Calculated properties

According to SevenNet-0 (machine-learned potential), B1 PbS has a polycrystalline shear modulus in the Voigt-Reuss-Hill approximation of 22.78 GPa, a Hill-averaged Young's modulus of 59.26 GPa, a C<sub>11</sub> of 110.3 GPa, a C<sub>12</sub> of 19.13 GPa, a C<sub>44</sub> of 13.76 GPa and a Voigt-Reuss-Hill Poisson ratio ν<sub>VRH</sub> of 0.300. When it is measured, the shear modulus is 32.6 GPa (galena), the Young's modulus is 83.3 GPa (galena), the C11 is 127 GPa (galena, single crystal, 298 K), the C12 is 29.8 GPa (cubic), the C44 is 25 GPa (single crystal) and the Poisson's ratio is 0.276 (isotropic average of measured elastic constants).
According to DFT (PBEsol), AgCuS (P4/nmm, #129) (+3.6% biaxial strain parallel to (100), zero out-of-plane strain) (remark: doubtful) has a N(E) within ~0.2 eV of E<sub>F</sub> of 0.095 states/eV per atom and a strain-induced change in total energy of 24.86 meV/atom.
According to SevenNet-l3i5 (machine-learned potential), ZrMoO<sub>5</sub> (I4mm, #107) (remark: without LO-TO splitting) has a maximum zone-center phonon frequency (no LO-TO splitting) of 939 cm-1.
At the CHGNet 0.3.0 (machine-learned potential) level, NaLiBa2As2 (P-62m) (-1.5% biaxial strain in the (10-10) plane) shows a strain-induced change in total energy of 0.914 meV/atom and an average in-plane stress (tensile positive) of -0.330 GPa.
At the PBE+D3(BJ) level, KCuF<sub>2</sub> (P4/mmm, #123) shows an average electron speed at the Fermi level of 1.583 10⁵ m/s.
According to EAM (force field), CoAgCu<sub>6</sub> (P4/mmm, #123) ((001) in-plane biaxial strain of -2%) has a strain-induced change in total energy of 3.239 meV/atom and an average in-plane stress (tensile positive) of -2.260 GPa.
According to r2SCAN meta-GGA, rock-salt SnC has a volume of 13.4 Å^3/atom.
According to DFT (PBE), NiPd (Pm-3m, #221) has a ΔH<sub>f</sub> of 0.07 eV per atom.
At the MACE-MPA-0 (machine-learned potential) level, Pb<sub>2</sub>GeSiO<sub>8</sub> (Pm, #6) (remark: without LO-TO splitting) shows a maximum zone-center phonon frequency (no LO-TO splitting) of 731 cm-1.
According to DFT (PBEsol), Zn<sub>6</sub>TeS<sub>2</sub>Se<sub>3</sub> (C2, #5) has an a-axis lattice constant of 12.55 Å, a unit-cell edge length b of 5.609 Å, a unit-cell parameter c of 7.947 Å, a calculated density of 5.135 g/cc, an average nearest-neighbour interatomic distance of 2.380 Å and a conventional-cell β of 108.4 °.
At the DFT (PBE) level, CaGa<sub>2</sub> (P6/mmm, #191) (initial space group P-3m1) (remark: doubtful: it includes the strain energy of another functional's geometry) shows a ΔH<sub>f</sub> of -0.45 eV per atom. Experimentally, CaGa2 (P63/mmc) has a formation enthalpy of -116 kJ/mol (give or take 0.05, at 298 K, by liquid-gallium solution calorimetry).
At the LAK level, TaSi<sub>3</sub>Ge<sub>4</sub> (Amm2, #38) shows a N(E) within ~0.2 eV of E<sub>F</sub> of 0.336 states/eV per atom.
At the r2SCAN meta-GGA level, Zr<sub>3</sub>N<sub>2</sub> (R-3c, #167) (-1.5% biaxial strain parallel to (10-10), zero out-of-plane strain) shows a N(E) within ~0.2 eV of E<sub>F</sub> of 0.384 states/eV per atom.
According to DFT (PBE), ordered Mg<sub>0.5</sub>Zn<sub>0.5</sub>O (Cm, #8) (uniaxial [001] strain of +4.5%) has an orientationally averaged effective hole mass (harmonic average) of 0.885 m_e, a strain-induced change in total energy of 9.000 meV/atom and a longitudinal stress in uniaxial tension (+) or compression (−) of 5.413 GPa.
According to GLLB-SC, MgCd2SSe2 (Imm2) has an electron band mass of 0.18 m_e.
According to DFT (PBEsol), pentlandite Co<sub>9</sub>S<sub>8</sub> ((110) in-plane biaxial strain of -1.5%) has a N(E) within ~0.4 eV of E<sub>F</sub> of 0.385 states/eV per atom, a strain-induced change in total energy of 5.219 meV/atom and an average in-plane stress (tensile positive) of -4.216 GPa.
According to r²SCAN+rVV10, PtNi3GeSi3 (Pm) has a N(E) within ~0.2 eV of E<sub>F</sub> of 0.297 states/eV per atom.
At the DFT (PBE) level, Zn4SnGeSi2N8 (P1) (-3% biaxial strain in the (001) plane) shows a longest center-to-vertex distance in the N coordination polyhedron of 2.098 Å and a perpendicular strain ε<sub>⊥</sub> along the (001) normal of 2.425 %.
According to SCAN, Cd4SSe2Te (Pm) has a ΔH<sub>f</sub> of -0.64 eV per atom.
At the PBE+D3(BJ) level, ScTe<sub>2</sub>As<sub>3</sub>Se (R3m, #160) shows a calculated density of 6.066 g/cc, an average nearest-neighbour interatomic distance of 2.747 Å, an a-axis lattice constant of 3.948 Å, a unit-cell parameter c of 36.74 Å and a mean distance between the As site and its first-shell neighbors of 3.143 Å.
According to vdW-DF2, Sr3CuFe2O6 (P4/mmm) (+1.6% biaxial strain in the (001) plane) has a net magnetization of 0.55 μB/atom.
At the PET-OMat-S (machine-learned potential) level, B2 PdAl (Pm-3m, #221) shows a longitudinal sound velocity v<sub>l</sub> (polycrystalline) of 5.328 km s⁻¹, a shear sound speed (polycrystalline) of 2.579 km s⁻¹ and a Debye temperature from elastic wave velocities of 353.5 K.
At the PBE+U level, Ba<sub>2</sub>NiTl<sub>2</sub>O<sub>6</sub> (Aea2, #41) shows a net magnetization of 0.00 μB/atom.
At the r²SCAN+rVV10 level, FePd (R-3m, #166) shows a net magnetization of 1.66 μB/atom. In the lab, FePd (alloy, Fm-3m) shows a saturation moment per atom of 1.685 μB (magnetic induction).
At the DFT (PBEsol) level, PbSnHf<sub>2</sub>O<sub>6</sub> (P4/mmm, #123) (pressure: 6 GPa) shows an a-axis lattice constant of 4.059 Å, a unit-cell parameter c of 8.118 Å, a calculated density of 9.672 g/cc, an average nearest-neighbour interatomic distance of 2.196 Å, a shortest center-to-vertex distance in the Sn coordination polyhedron of 2.863 Å and a longest center-to-vertex distance in the Sn coordination polyhedron of 2.870 Å.
At the SevenNet-l3i5 (machine-learned potential) level, PtAgCuGa (Pmmm, #47) shows a polycrystalline shear modulus in the Voigt-Reuss-Hill approximation of 30.29 GPa, a Hill-averaged Young's modulus of 84.91 GPa, a Voigt-Reuss-Hill Poisson ratio ν<sub>VRH</sub> of 0.402, a longitudinal sound velocity v<sub>l</sub> (polycrystalline) of 3.902 km s⁻¹, a shear sound speed (polycrystalline) of 1.582 km s⁻¹ and a Debye temperature from elastic wave velocities of 216.4 K.
At the DFT-LDA level, Mg<sub>3</sub>SeTe<sub>2</sub> (P-6m2, #187) shows an orientationally averaged effective hole mass (harmonic average) of 0.389 m_e.
According to BLYP, V<sub>4</sub>N (Pm-3m, #221) has a volume of 12.6 Å^3/atom.
According to PET-OMat-S+D3(BJ) (machine-learned potential), BiSbSeTe<sub>2</sub> (Cm, #8) ((001) in-plane biaxial strain of +4.5%) has a volume of 32.3 Å^3/atom.
According to LAK, BiAlO<sub>3</sub> (R3c, #161) (same cell size and shape as BiFeO<sub>3</sub>) has a calculated band gap E<sub>g</sub> of 3.48 eV.
According to AM05, AgAlTe2 (Amm2) (remark: doubtful: it includes the strain energy of another functional's geometry) has a ΔH<sub>f</sub> of -0.08 eV per atom.
At the PET-MAD-S 1.6 (machine-learned potential) level, Ti2NbMoC4 (P2/m) shows a ΔH<sub>f</sub> of -0.72 eV per atom.